Ni<sub>6</sub>In<sub>5</sub>Sn (R32, no. 155) was studied in PET-OMAD-S (machine-learned potential) (remark: without LO-TO splitting), where its highest phonon wavenumber at q = 0 (without LO–TO splitting) equals 232 1/cm.

Within PET-OMAD-S (machine-learned potential), Pb<sub>2</sub>Be<sub>2</sub>SSe<sub>3</sub> (P3m1, no. 156) (remark: without LO-TO splitting) is found to have a highest phonon wavenumber at q = 0 (without LO–TO splitting) of 472 1/cm.

SrPb2Bi (P4/mmm) (+1.6% biaxial strain in the (110) plane, other dimensions held) was studied in DFT-HSE06 (remark: without LO-TO splitting), where its highest phonon wavenumber at q = 0 (without LO–TO splitting) equals 122 1/cm.

aluminum diboride (AlB<sub>2</sub>) (P6/mmm, no. 191) (under uniaxial strain of +1.2% in the [11-20] direction) was studied in DFT-PBEsol (remark: without LO-TO splitting), where its highest phonon wavenumber at q = 0 (without LO–TO splitting) equals 979 1/cm. When unstrained AlB2 (hexagonal AlB2-type, P6/mmm) is measured, the highest zone-centre phonon is 980 cm⁻¹ (Raman scattering).

Cu<sub>2</sub>MgGeTe<sub>4</sub> (I-42m, no. 121) was studied in DFT-PBEsol (remark: without LO-TO splitting), where its highest phonon wavenumber at q = 0 (without LO–TO splitting) equals 259 1/cm.

Cu2HgSnS4 (I-42m) was studied in PET-OMAD-S (machine-learned potential) (remark: without LO-TO splitting), where its highest phonon wavenumber at q = 0 (without LO–TO splitting) equals 331 1/cm.

Sc<sub>2</sub>IrCu (Fm-3m, no. 225) was studied in MACE-MPA-0 (machine-learned potential) (remark: without LO-TO splitting), where its highest phonon wavenumber at q = 0 (without LO–TO splitting) equals 210 1/cm.

Within DFT-PBEsol, Ba<sub>2</sub>TlSbO<sub>6</sub> (I4/m, no. 87) (remark: without LO-TO splitting) is found to have a highest phonon wavenumber at q = 0 (without LO–TO splitting) of 671 1/cm.

ZrAuZn<sub>4</sub> (P6/mmm, no. 191) was studied in SevenNet-0 (machine-learned potential) (remark: without LO-TO splitting), where its highest phonon wavenumber at q = 0 (without LO–TO splitting) equals 201 1/cm.

Within HISS, VB (Pnma) (remark: without LO-TO splitting) is found to have a highest phonon wavenumber at q = 0 (without LO–TO splitting) of 826 1/cm.

HgGa<sub>2</sub>SnAs<sub>4</sub> (I-42m, no. 121) was studied in DFT-PBEsol (remark: without LO-TO splitting), where its highest phonon wavenumber at q = 0 (without LO–TO splitting) equals 240 1/cm.

hexagonal niobium diboride was studied in vdW-DF3-opt2 (remark: without LO-TO splitting), where its highest phonon wavenumber at q = 0 (without LO–TO splitting) equals 793 1/cm.